crystal, symmetry, case, functional, remark, result, experiment
α-Si3N4, P31c, "C substituting for N (site 1 of 4), 1 in 16", revPBE, -, net μ_spin per cell 1 Bohr magnetons; highest spin magnetic moment among all atomic sites 0.232 Bohr magnetons, -
3R-WS2, R3m, "2D sheet, 1 ML", vdW-DF-cx, -, calculated band gap 1.97 eV, "WS2 (R3m): optical gap = 2.02 eV (film, 1 layer, photoluminescence band centre)"
Cr2SbTe, P-6m2, "(11-20) slab, film thickness 4.0 Å", DFT (PBEsol), -, mean nearest-neighbour (NN) spacing 2.652 Å; film thickness (nucleus to nucleus) 2.842 Å; shortest interatomic contact 2.651 Å, -
Pd5Cu2, C2/m, "(100) surface, 5.5 Å film", MEAM (force field), -, surface energy σ 1.34 J/m^2, -
Cd2SeTe, R3m, "(11-20) surface, 6.8 Å film", optB88-vdW, -, ionisation energy 5.52 eV, -
Ag3TeS3Cl, R3m, -, DFT (PBE), -, orientationally averaged effective hole mass (harmonic average) 1.010 m_e, -
Sn3CGe2, P3m1, "neutral Ge-on-C antisite, 24-atom cell", DFT (PBEsol), -, density of states within about 0.4 eV of the Fermi energy 0.147 states/eV per atom, -
A15 Nb3Ge, -, -, PW91, doubtful, density of states within about 0.4 eV of the Fermi energy 1.068 states/eV per atom, -
WMoS4, C2/m, "2D sheet, 1 ML", DFT (PBE), -, ionisation energy 5.80 eV, -
defect stannite ZnGa2S4, -, "(101) slab, film thickness 4.7 Å", r2SCAN meta-GGA, doubtful, shortest interatomic contact 2.126 Å, -
AgHF2, R-3m, "(10-10) slab, film thickness 7.8 Å", SevenNet-l3i5 (machine-learned potential), -, surface energy σ 0.29 J/m^2, -
scheelite LaNbO4, -, "(001) slab, film thickness 5.9 Å", rev-vdW-DF2, -, calculated band gap 4.18 eV, "LaNbO4 (C2/c): optical gap = 4.35 eV (from a fit that allows for excitons, at an unstated temperature, by diffuse reflectance, on a powder)"
Nb6AlIn, Pm-3, -, DFT-LDA, -, density of states within about 0.4 eV of the Fermi energy 1.284 states/eV per atom, -
CdZn3S3Se, R3m, -, WC, -, electron effective mass m* 0.14 m_e, -
Fe2CoNi, I-4m2, "(100) slab, film thickness 5.2 Å", DFT (PBEsol), -, calculated band gap 0.00 eV, -
HfTaNbC3, Imm2, "Hf_Ta^{×}, 30 atoms per supercell", DFT (PBEsol), -, density of states within about 0.4 eV of the Fermi energy 0.281 states/eV per atom, -
CSi3, P3m1, -, r2SCAN meta-GGA, doubtful, density of states within about 0.4 eV of the Fermi energy 0.122 states/eV per atom, -
Pt12GaGeSn2, I4/mmm, -, DFT (PBE), -, average volume per atom 16.1 Å3/atom, -
Al3PAs2, P3m1, "(11-20) surface, 10.0 Å film", r2SCAN meta-GGA, -, surface energy σ 0.90 J/m^2, -
AlGaTe2, -, "Pb_Ga in a sheet, doped with 20% lead", r2SCAN meta-GGA, -, net μ_spin per cell 1 Bohr magnetons; highest spin magnetic moment among all atomic sites 0.109 Bohr magnetons, -
RbKAl2F8, Cmmm, -, DFT (PBEsol), -, Γ-point frequency of the computational cell's topmost phonon branch 661.4 cm^-1, -
InGa2Al2P5, Imm2, "(100) slab, film thickness 3.9 Å", SCAN, -, ionisation energy 5.68 eV, -
Cd2AsI, R3m, "V_Cd^{×} (4-fold site), 28-atom cell, chemical potentials of the pure elements", DFT (PBEsol), -, defect formation energy 0.82 eV, -
Ga5PAs2Sb2, R3m, "(11-20) slab, film thickness 6.2 Å", DFT (PBEsol), -, CBM depth below vacuum 4.79 eV, -